Computed values

Formula; Space group; System; observed; Functional; Cell volume per atom [Å^3/atom]
cubic K3Sb; Fm-3m; under 1 GPa pressure; K3Sb (Fm-3m) at ambient pressure: volume 38.29 Å³/atom (diffraction); r2SCAN; 36
Ge1 O4 Sn1; Cmmm; -; -; vdW-DF-cx; 11
B20 RuSi; -; -; -; PET-OMAD-S (machine-learned potential); 13
Br3 N1 Sc2; Ibam; under 3 GPa pressure; -; PBEsol; 20
Li1 Na1 O6 Ta2; R3; -4.5% strain applied along the [11-20] axis; -; PET-OMAD-S (machine-learned potential); 11
O8 Ti3 Zr1; Pm; -; -; PBEsol; 18
N8 Si3 Zr3; R3; under biaxial strain of -2.4% in the (0001) plane; -; PBEsol; 11
SiC; Pm; -; SiC (R3m): volume 10.36 Å³/atom (diffraction); AM05; 10
Ge4 Ni1 Pd3; Pm; under 2.5 GPa pressure; -; RPBE; 16
S1 Se3 Sn2; Pm; -; -; optB86b-vdW; 25
Ba1 O6 Pb1 Zr2; P4/mmm; under biaxial strain of -0.5% in the (001) plane; -; PBE; 15
Cs1 F8 Ni2 Rb1; P4/nmm; -; -; PBE+U; 16
Ag11 Cu1 Sn4; Fmm2; -; -; PET-OMAD-S (machine-learned potential); 18
orthorhombic MgGeN2; Pna21; -; -; PET-OMat-S (machine-learned potential); 12
Al4 Ga1 P5; I-4m2; under biaxial strain of -0.5% in the (001) plane; -; GFN1-xTB (tight binding); 22
SnZn3Te4; P4/mmm; at 4 GPa; -; MACE-MPA-0 (machine-learned potential); 24